Computed values

[BEEF-vdW] TiPt₂Se₃Te₃ [P3m1]: volume = 25.6 Å³/atom
[DFT-PBEsol] Rb₅AuI₄ [I4/mmm]: volume = 47.2 Å³/atom
[SOGGA] BSi₂As [I4̄2d], biaxial ε∥ = +1.5%, (001) plane: volume = 16.3 Å³/atom
[DFT (r2SCAN)] B₅N₃PAs [Imm2], at 4 GPa: volume = 8.2 Å³/atom
[DFT (r2SCAN)] RbIrS₂ [P3̄m1]: volume = 21.5 Å³/atom
[DFT (r2SCAN)] Ti₃WC₂As₂ [P3m1]: volume = 13.2 Å³/atom
[DFT (LDA)] NbVMo [P3m1]: volume = 14.8 Å³/atom
[DFT (r2SCAN)] WSi₂C₃ [P3m1]: volume = 11.2 Å³/atom
[vdW-DF2] ZnCdO₂ [P4/mmm], uniaxial strain ∥ [001]: +2.4%: volume = 13.0 Å³/atom
[SOGGA] Rh2Ni3 [I4/mmm]: volume = 11.6 Å³/atom
[PET-OMat-S (machine-learned potential)] Ti6HfAl [P-6m2]: volume = 17.8 Å³/atom
[rev-vdW-DF2] Pt₄Se₃S₅ [Pm]: volume = 20.5 Å³/atom
[DFT-PBEsol] MgIn₅O₈ [F4̄3m]: volume = 13.5 Å³/atom
[DFT (r2SCAN)] Mg₂TaN₃ [C2/c]: volume = 12.2 Å³/atom
[r²SCAN+rVV10] Hf₃Ru₂Fe [P4/mmm]: volume = 16.3 Å³/atom
[DFT (r2SCAN)] V₄Fe₃Co₃Al₂ [I4/mmm] (remark: doubtful): volume = 11.8 Å³/atom
[DFT (LDA)] Pb₃CdSe₂Te₂ [R3m]: volume = 28.4 Å³/atom
[DFT (r2SCAN)] BaSrAg₂S₂Se [Cm], at 2 GPa: volume = 25.9 Å³/atom
[vdW-DF-cx] VNb₃ [Fm3̄m]: volume = 16.6 Å³/atom
[DFT-PBEsol] BaAgPO₄ [I4̄]: volume = 18.5 Å³/atom
[DFT-PBEsol] Al₄PAs₂Sb [R3m], at 6 GPa: volume = 22.1 Å³/atom
[DFT (r2SCAN)] Zr₂HgN [Cmcm]: volume = 16.8 Å³/atom
[DFT-PBEsol] AgZnAsS4 [I-4]: volume = 20.7 Å³/atom
[PET-MAD-S 1.6 (machine-learned potential)] TlCu3O2 [P2], at 20 GPa: volume = 11.8 Å³/atom
[PET-OMat-S (machine-learned potential)] Cd3HgTe4 [R3m]: volume = 36.5 Å³/atom
[BEEF-vdW] RbY2CsS4 [P-6m2]: volume = 28.8 Å³/atom
[r²SCAN+D3(BJ)-ATM] Ca2ThS4 [Cmmm], -4.5% uniaxial strain along [001]: volume = 26.5 Å³/atom
[hybrid DFT (HSE06)] Mo₃Au₂ [I4/mmm]: volume = 16.3 Å³/atom
[DFT-PBEsol] Y3InN [Pm-3m]: volume = 21.6 Å³/atom
[PET-MAD-S 1.6 (machine-learned potential)] AlB₂As₃ [P3m1]: volume = 16.6 Å³/atom
[DFT-PBEsol] silicon [Ia3̄], at 1.5 GPa: volume = 17.7 Å³/atom [observed: Si (Ia-3) at ambient pressure: volume = 18.26 Å³/atom (diffraction)]
[rev-vdW-DF2] Zr₂S₃Te [P3m1]: volume = 24.4 Å³/atom